FeNi2Te4 in C2/m, +1% biaxial strain in the (001) plane
functional: rMS-RPBEl
density of electronic states g(E) within roughly 0.2 eV on either side of the Fermi level: 0.698 states/eV per atom

Sr3InO in Pm-3m, -2% biaxial strain in the (001) plane
functional: rev-vdW-DF2
cell volume per atom: 27.6 Å3/atom

TaNb5N6 in P-62m
functional: r2SCAN+D3(BJ)
ΔHf: -1.37 eV per atom

ordered Ta0.75Nb0.25AsSe in Pm
functional: BEEF-vdW
ΔHf: -0.34 eV per atom

1T-TaS2 in P-3m1
functional: HSE06+D3(BJ)
cell volume per atom: 18.0 Å3/atom
lab value: TaS2 (Fmm2): volume 35.06 Å³/atom (diffraction)

cubic MgZrF6
functional: HSE06
lattice parameter a: 7.986 Å
mass density: 2.993 g/cm³
average nearest-neighbor distance: 1.987 Å

BaSr3Co2Pd2N2 in Fmmm, +1% biaxial strain in the (010) plane
functional: PET-MAD-S 1.6 (machine-learned potential)
lowest optical-branch frequency at the BZ center (negative for an imaginary mode): -43.91 cm⁻¹

ordered Hg0.25Zn0.75Se0.5Te0.5 in P3m1
functional: r²SCAN
mass density: 6.175 g/cm³
average nearest-neighbor distance: 2.554 Å
lattice parameter a: 4.227 Å
c-axis lattice parameter: 14.07 Å
⟨dNN⟩ (Hg site, 4-fold coordination): 2.736 Å